[DFT (r2SCAN)] Fe4CoSn2 (space group R-3m): net spin moment = 1.7 μ_B/atom
[PET-OMat-S (machine-learned potential)] Mo3Ga4 (space group Immm): formation energy per atom = 0.1 eV per atom
[DFT (r2SCAN)] Sr2GeO2S2 (space group C2/m), using the Sr2SnO2S2 cell parameters: Voigt–Reuss–Hill shear modulus = 24.02 GPa, modulus of elasticity (Hill average) = 61.72 GPa, Poisson's ratio (Voigt–Reuss–Hill average) = 0.284, polycrystalline P-wave velocity = 4.424 km s⁻¹, v_t (polycrystal) = 2.428 km s⁻¹
[mTASK] CdAt2 (space group I-42d): reciprocal of the direction-averaged inverse hole effective mass = 0.847 m₀
[PBEsol+D3(BJ)] CaCuOSe (space group P4/nmm): average DOS within approximately ±0.2 eV of the Fermi level = 0.810 states/eV per atom
[DFT (r2SCAN)] CoAg2Ni6Cu6 (space group Fmm2), at a pressure of 6 GPa: calculated VBM–CBM gap = 0.0 eV
[hybrid DFT (HSE06)] In5PAs3Sb (space group Imm2): formation energy per atom = -0.3 eV per atom
[DFT (r2SCAN)] B2 NiAl (space group Pm-3m): average DOS within approximately ±0.2 eV of the Fermi level = 0.408 states/eV per atom, ⟨v_F⟩ = 7.416 10⁵ m/s
[hybrid DFT (HSE06)] Mg2ZnSe2Te (space group I-4m2), +3.38% shear deformation between [100] and [001]: mean NN distance = 2.569 Å, shortest Te–neighbor distance in the first coordination shell = 2.736 Å, longest Te bond length in the first coordination shell = 2.761 Å
[DFT (LDA)] TiTaNbCo (space group F-43m): average DOS within approximately ±0.2 eV of the Fermi level = 0.889 states/eV per atom
[DFT (r2SCAN)] ZrTiCu (space group Cmmm): average DOS within approximately ±0.2 eV of the Fermi level = 0.537 states/eV per atom, Voigt–Reuss–Hill shear modulus = 52.76 GPa, modulus of elasticity (Hill average) = 138.1 GPa, Poisson's ratio (Voigt–Reuss–Hill average) = 0.309, polycrystalline P-wave velocity = 5.429 km s⁻¹, v_t (polycrystal) = 2.853 km s⁻¹
[M06-2X] K5PdAgO2 (space group P4/mmm), -1% uniaxial strain along [001] (remark: doubtful): calculated VBM–CBM gap = 3.0 eV
[mBEEF] MgSc2SnO (space group P4/mmm): mean atomic volume = 20 Å3/atom
[hybrid DFT (HSE06)] MnAlB (space group C2/m), (001) plane strained biaxially by +3.6%: mean atomic volume = 11 Å3/atom
[PET-MAD-S 1.6 (machine-learned potential)] Si (space group C2/m), (010) plane strained biaxially by +3.6%: mean atomic volume = 22 Å3/atom; vs experiment: unstrained Si (Fd-3m): volume 20.02 Å³/atom (diffraction)
[DFT (r2SCAN)] BePb3S3Se (space group Pmmm): formation energy per atom = -0.4 eV per atom